Calculated properties

When triclinic Li2CdSiSeS2Te (P1) is calculated with DFT-r2SCAN, the static permittivity is 8.3. We ran PET-MAD-S 1.6 (machine-learned potential) on Mg2HgZnTe4 (P-4m2) and found that its shear modulus (Hill average) is 15.06 GPa, its Young's modulus (Hill average) is 40.01 GPa, its elastic constant C11 is 63.11 GPa, its elastic constant C12 is 19.65 GPa, its elastic constant C13 is 32.85 GPa and its elastic constant C33 is 52.68 GPa. We ran HISS on orthorhombic ScTiNO2 (I2_12_12_1) and found that its computed smallest direct gap is 3.552 eV and its hole mass (harmonic mean over directions) is 0.796 m_e. We ran B3PW91 on trigonal SrNiSeO6 (P312) (at 2 gigapascals) and found that its computed smallest direct gap is 3.364 eV. When monoclinic hafnium oxide ((010) biaxial strain, ε = -2%) is calculated with DFT-HSE06, the computed smallest direct gap is 5.893 eV. In experiments on unstrained HfO2 (monoclinic, P21/c), the smallest direct gap is 5.61 eV (powder, 300 K, diffuse reflectance). We ran DFT-r2SCAN on monoclinic TaNb3PN3 (Cm) and found that its lattice constant a is 11.07 Å, its lattice constant b is 2.956 Å, its lattice constant c is 6.148 Å, its density is 9.131 g/cm³, its mean distance to the nearest neighbour is 2.270 Å and its β of the conventional cell is 105.7 °. When Al2AsSb (Pmn21) is calculated with DFT-PBEsol, the mean electron mass is 0.34 m_e. When InAlPAs (R3m) is calculated with DFT-HSE06, the energy of formation is -0.48 eV/atom. We ran HISS on monoclinic CaPb2I6 (C2/m) and found that its computed smallest direct gap is 3.605 eV. We ran DFT-r2SCAN on CaAuHg3 (I4mm) (on the lattice of CaAuZn3) and found that its computed band gap is 0.00 eV. When tetragonal scandium tantalate (I-4m2) (-1.5% uniaxial deformation along [001]) is calculated with DFT (LDA) (remark: without LO-TO splitting), the top optical phonon is 698 cm-1. When trigonal barium metatantalate (P-31m) ((11-20) biaxial strain, ε_∥ = +3%, ε_⊥ = 0) is calculated with HISS, the computed band gap is 6.65 eV. In the lab, unstrained BaTa2O6 (orthorhombic) shows a band gap of 4.1 eV. When pyrochlore Lu2V2O7 (Fd-3m) is calculated with DFT-r2SCAN (remark: without LO-TO splitting), the top optical phonon is 730 cm-1. We ran HSE03 on rhombohedral SrCa (R-3m) and found that its density of states within about 0.2 eV of the Fermi level is 1.249 states/eV per atom and its mean Fermi velocity is 3.828 10⁵ m/s. When hexagonal Cd2MnO3 (P6_3mc) is calculated with HISS (remark: not the ground state), the largest spin moment on one atom is 4.318 μB. When tetragonal Au2AgZn (P4/mmm) is calculated with DFT-PBEsol, the bulk modulus is 143 GPa.